r2SCAN meta-GGA gives InGa2PAs2 (P3m1, trigonal) an elastic constant C33 of 148.6 GPa, an elastic constant C44 of 35.83 GPa, a Poisson's ratio (Hill average) of 0.253, a Vickers hardness (empirical estimate) of 6.188 GPa, a longitudinal speed of sound in a polycrystal of 4.945 km/s and a transverse speed of sound in a polycrystal of 2.842 km/s. CHGNet 0.3.0 (machine-learned potential) predicts that CdMgSSe (P3m1, trigonal) (uniaxial ε_[1-100] = +1.5%, ε⊥ = 0) has an energy relative to the unstrained cell of 0.936 meV/atom and a uniaxial stress, positive in tension of 0.774 GPa. GFN1-xTB (tight binding) predicts that diamond cubic silicon has a Vickers hardness (empirical estimate) of 7.099 GPa, a longitudinal speed of sound in a polycrystal of 8.316 km/s, a transverse speed of sound in a polycrystal of 4.707 km/s and an elastic Debye temperature of 556.4 K. Experiment gives it a Knoop hardness of 1150 kgf/mm² (diamond, 300 K), a longitudinal speed of sound of 8.47 km/s, a transverse speed of sound of 5.3 km/s (cubic) and a Debye temperature of 625 K (approximate value). DFT (PBEsol) predicts that K2ZnHgBr6 (P4/mmm) (at 4.5 GPa) has a lattice constant a of 5.168 Å, a lattice constant c of 10.31 Å, a density of 4.968 g/cm³ and a mean distance to the nearest neighbour of 2.720 Å. r2SCAN+rVV10 gives h-BN (P63/mmc) (+1.5% biaxial strain in the (0001) plane) a volume of 9 Å³/atom. Experiment gives unstrained BN (P63/mmc) a volume of 9.04 Å³/atom (diffraction). rev-vdW-DF2 gives WTiSe2Te2 (P-6m2, hexagonal) a formation energy of -0.5 eV/atom. DFT (PBEsol) gives Ag2BiGaO4 (P-3m1, trigonal) an elastic constant C13 of 92.13 GPa, an elastic constant C33 of 345.1 GPa, an elastic constant C44 of 11.68 GPa, a Poisson's ratio (Hill average) of 0.394, a longitudinal speed of sound in a polycrystal of 4.245 km/s and a transverse speed of sound in a polycrystal of 1.779 km/s. DFT (PBE) predicts that Sc3Ru2 (P6_3/m, hexagonal) has a volume of 20 Å³/atom. r2SCAN+D4 gives AuSbPBr (P3m1) (at 1 GPa) a volume of 25 Å³/atom. DFT (PBEsol) predicts that FeSn2 (iron distannide) (Fmmm, orthorhombic) ([001] axis strained uniaxially by +2%) has a magnetic moment of 0.0 μB/atom. DFT (PBE) predicts that WCrO6 (Cmm2, orthorhombic) has a lattice constant a of 10.65 Å, a lattice constant b of 10.75 Å, a lattice constant c of 3.806 Å, a density of 5.055 g/cm³, a mean distance to the nearest neighbour of 1.718 Å and a shortest distance from W to its first shell of neighbours of 1.774 Å. PBE0@PBE predicts that MgZnO2 (P3m1, trigonal) (under biaxial strain of +1% in the (0001) plane) has a calculated band gap of 4.2 eV. As measured, Mg0.5Zn0.5O (alloy) has a band gap of 4.5 eV (film). DFT (PBEsol) predicts that Mg2Cd4ZnSe7 (R3m, rhombohedral) has a lattice constant a of 4.228 Å, a lattice constant c of 72.61 Å, a density of 4.947 g/cm³, a mean distance to the nearest neighbour of 2.566 Å, a shortest distance from Zn to its first shell of neighbours of 2.442 Å and a longest distance from Zn to its first shell of neighbours of 2.534 Å. PBE+rVV10L predicts that FeZn3Ni3Ge (P4mm) has a density of states within about 0.2 eV of the Fermi level of 0.676 states/eV per atom, a spin polarisation near the Fermi level of -30.24 % and a largest spin moment on one atom of 2.433 μB. r2SCAN meta-GGA predicts that WSiC2 (Cm) (-0.8% biaxial strain in the (001) plane) has a density of states within about 0.4 eV of the Fermi level of 0.311 states/eV per atom, an energy relative to the unstrained cell of 2.489 meV/atom and a mean in-plane stress, positive in tension of -4.193 GPa. DFT (PBE) gives Ge3C2 (Cm, monoclinic) (under biaxial strain of +0.75% in the (001) plane) a volume of 14 Å³/atom. DFT (PBEsol) predicts that Ga2TeS (Ima2) has a density of 5.305 g/cm³, a mean distance to the nearest neighbour of 2.585 Å, a lattice constant a of 6.202 Å, a lattice constant b of 7.740 Å, a lattice constant c of 7.801 Å and a mean distance from the Ga site to its first shell of neighbours of 3.079 Å. r2SCAN meta-GGA predicts that ZnCdSn2O6 (R3) (at 10 GPa) has a calculated smallest direct gap of 2.177 eV. GFN1-xTB (tight binding) gives Ti2S (P-3m1, trigonal) a volume of 17 Å³/atom. When Ti2S (Pnnm) is measured, the volume is 14.72 Å³/atom (diffraction). DFT (PBE) predicts that LaAlO3 (LAO) (R-3c, rhombohedral) (in the unit cell of LaCrO3) has a mean distance to the nearest neighbour of 2.075 Å and a mean distance from the Al site to its 6 nearest neighbours of 1.967 Å. PET-MAD-S 1.6+D3(BJ) (machine-learned potential) predicts that Cs2Ca2Cl3Br3 (Pmm2, orthorhombic) has a lowest optical phonon at the zone centre (negative if imaginary) of -39.78 cm⁻¹. DFT (PBEsol) predicts that NbNiAl2 (I-4m2, tetragonal) has a formation energy of -0.3 eV/atom. PBE+U gives Rb3CrF7 (P4/mbm) a formation energy of -3.0 eV/atom. LAK predicts that Ta3AlC2 MAX phase ([0001] axis strained uniaxially by +3%) has a density of states within about 0.4 eV of the Fermi level of 0.140 states/eV per atom.